Compound & Space group & Case & Method & Remark & Result & measured \\
\hline
MnBr$_2$ & C2/m & - & optB86b-vdW & - & largest spin moment on one atom 4.364 μB & MnBr2 (trigonal, P-3m1): ordered moment 5 μB (for Mn, 1.35 K) \\
Cd$_2$HgS$_2$Te & Imm2 & - & DFT-PBEsol & doubtful: the gap is so narrow that the bands may be crossed or inverted & calculated band gap 0.02 eV & - \\
Sb$_2$O$_3$ & Pccn & - & r2SCAN+rVV10 & doubtful: it includes the strain energy of another functional's geometry & energy of formation -1.51 eV per atom & formation enthalpy -708.6 kJ/mol (valentinite, 298.15 K) \\
Mo5Co & C2/m & - & DFT-PBEsol & - & calculated band gap 0.00 eV & - \\
Zr$_3$O & R-3c & under biaxial strain of +2% in the (11-20) plane & SevenNet-0 (machine-learned potential) & - & volume 18.6 Å³ per atom & unstrained Zr3O (R-3c): volume 17.83 Å³/atom (diffraction) \\
Pu3Ge & P4mm & - & rev-vdW-DF2 & - & net moment 0.00 μB per atom & - \\
BaPb$_2$Te$_2$Se & Immm & lattice parameters set to SrPb$_2$Te$_2$Se values & DFT-HSE06 & - & calculated band gap 1.64 eV & - \\
Ca$_2$SnO$_4$ & Pbam & under biaxial strain of +3% in the (010) plane & PBEsol+D3(BJ) & - & energy relative to the unstrained cell 16.20 meV/atom; mean in-plane stress, positive in tension 6.447 GPa & - \\